First-principles data

Formula; Symmetry; System; Theory; Remark; Result; lab value
cesium chromium oxide (CsCr₄O₈); I4/m; -; PBE+U; -; formation energy -2.10 eV per atom; -
HfTiO4; P21/m; -; r2SCAN meta-GGA; -; "lattice constant a 5.272 Å; lattice constant b 3.370 Å; lattice constant c 7.404 Å; density 7.542 g/cm³; mean distance to the nearest neighbour 1.976 Å; β of the conventional cell 103.6 °"; HfTiO4 (Pbcn): density 7.21 g/cm³
TaSe2; R3m; on the lattice of TaS2; PBE+D3(BJ); -; "density of states within about 0.2 eV of the Fermi level 0.732 states/eV per atom; mean Fermi velocity 2.995 10⁵ m/s; Drude plasma energy (mean over directions) 3.190 eV; Drude plasma energy (in the basal plane) 3.778 eV; Drude plasma energy (along c) 1.409 eV; resistivity times mean free path, ρλ (mean over directions) 15.04 10⁻¹⁶ Ω m²"; "TaSe2 (P63/mmc): plasma energy 0.746 eV (along c, from the spectral weight below 2,000 cm⁻¹, by infrared reflectivity, on a single crystal); unstrained TaSe2 (P63/mmc): plasma energy 0.746 eV (single crystal, along c, polarised reflectivity)"
zinc metasilicate (ZnSiO₃); Ibam; -; DFT (PBEsol); -; hole mass (harmonic mean over directions) 1.577 m_e; -
zirconium monosulfide (ZrS); P4/nmm; -2.25% biaxial strain in the (001) plane; rev-vdW-DF2; doubtful; energy relative to the unstrained cell 14.31 meV/atom; -
manganese diboride (MnB₂); P6/mmm; +0.8% biaxial strain in the (0001) plane; DFT (PBEsol); -; net magnetic moment 0.00 μB per atom; unstrained MnB2 (AlB2 type, P6/mmm): saturation moment per atom 0.0633 μB
ZrHf₃C₃Sn; P3m1; at 6 GPa; r2SCAN meta-GGA; -; density of states within about 0.2 eV of the Fermi level 0.434 states/eV per atom; -
alpha-zirconium monosilicide; -; -; PBE+D2; -; density of states within about 0.2 eV of the Fermi level 0.266 states/eV per atom; -
HfTi₂CN₂; P3̄m1; -; DFT (PBEsol); -; formation energy -1.64 eV per atom; -
magnesium zinc oxide (MgZnO₂); Pmc2₁; -2% uniaxial strain along [100]; PBE0@PBE; -; calculated smallest direct gap 4.606 eV; MgZnO2 (alloy, P63mc): band gap 4.5 eV (film)
hafnium nickel antimonide (Hf₆NiSb₂); P6̄2m; -0.5% biaxial strain in the (0001) plane; DFT (PBEsol); -; strain normal to the (0001) plane 0.483 %; -
GaAsP₂; -; 2D sheet, +1.5% uniaxial strain along a shortest lattice vector, other dimensions held; r2SCAN meta-GGA; doubtful; ionization potential 5.99 eV; -
MgCu2SiO4; P-3m1; -; DFT (PBE); -; calculated band gap 0.00 eV; -
Ga₄As₃Sb; Cm; +1.5% biaxial strain in the (001) plane; GFN1-xTB (tight binding); -; volume 25.7 Å³ per atom; -
B2 ZrRu; Pm3̄m; -; MS2; -; "density of states within about 0.2 eV of the Fermi level 0.260 states/eV per atom; mean Fermi velocity 8.049 10⁵ m/s"; -
cesium lead bromide (CsPbBr₃); Amm2; -; DFT (PBE); -; "density 4.582 g/cm³; mean distance to the nearest neighbour 3.176 Å; lattice constant a 6.087 Å; lattice constant b 11.75 Å; lattice constant c 11.75 Å; shortest distance from Pb to another atom 3.024 Å"; CsPbBr3 (orthorhombic, Pnma): density 4.87 g/cm³ (300 K)
A15 Nb3Sn; Pm-3n; -; DFT (PBEsol); -; volume 18.1 Å³ per atom; volume 18.49 Å³/atom (diffraction)
ErBi₂O₄Cl; P4/mmm; -; MACE-MPA-0 (machine-learned potential); -; "shear modulus (Hill average) 30.77 GPa; Young's modulus (Hill average) 80.41 GPa; elastic constant C11 165.5 GPa; elastic constant C12 86.18 GPa; elastic constant C13 33.31 GPa; elastic constant C33 70.70 GPa"; -
Sn2SO; -; sheet, +2% biaxial strain in its plane; HSE06@PBE; doubtful; electron affinity 3.33 eV; -
wurtzite magnesium oxide; P6₃mc; -; DFT (PBEsol); -; calculated smallest direct gap 3.367 eV; MgO (Fm-3m): band gap 7.8 eV
hafnium zirconium nitride (HfZr₅N₆); P2/m; +2.4% biaxial strain in the (001) plane; DFT (PBEsol); -; "longest distance from Zr to its first shell of neighbours 2.325 Å; strain normal to the (001) plane -1.948 %"; -
Ti-Nb-Mo compound TiNbMo₂; P2/m; -; r2SCAN meta-GGA; -; "density of states within about 0.2 eV of the Fermi level 1.062 states/eV per atom; mean Fermi velocity 4.178 10⁵ m/s"; -
AlBP₂; P3m1; -2% biaxial strain in the (0001) plane; SCAN; -; hole mass (harmonic mean over directions) 0.434 m_e; -
Ga₄TeSeS₂; -; 2D sheet; PBE0@PBE; doubtful; ionization potential 6.40 eV; -
HfGeO4; P2/c; -; DFT (PBEsol); -; calculated smallest direct gap 3.628 eV; -
Sr2HfTiO6; Amm2; -0.8% biaxial strain in the (010) plane; DFT (PBEsol); -; "hole mass (harmonic mean over directions) 1.248 m_e; energy relative to the unstrained cell 1.830 meV/atom; mean in-plane stress, positive in tension -2.627 GPa"; -
indium gallium sulfide (InGa₃S₄); P3m1; -; DFT-LDA; -; calculated band gap 0.96 eV; -
BaSrOTe; P4/mmm; -; DFT (PBE); without LO-TO splitting; highest zone-center phonon frequency 183 cm⁻¹; -
hafnium zirconium carbide (Hf₂ZrC₃); Cmcm; -2.4% biaxial strain in the (001) plane; DFT-LDA; -; density of states within about 0.4 eV of the Fermi level 0.143 states/eV per atom; -
PtNi₃SiGe₃; Pm; -; DFT (PBE); -; bulk modulus 136 GPa; -
Hf₄TiWSi₂O₁₆; P4̄m2; -; DFT-LDA; -; volume 11.3 Å³ per atom; -
tantalum molybdenum selenide (TaMo₃Se₈); Imm2; +0.5% biaxial strain in the (010) plane; PBE+D3(BJ); -; "longest distance from Ta to its first shell of neighbours 2.570 Å; strain normal to the (010) plane -0.209 %"; -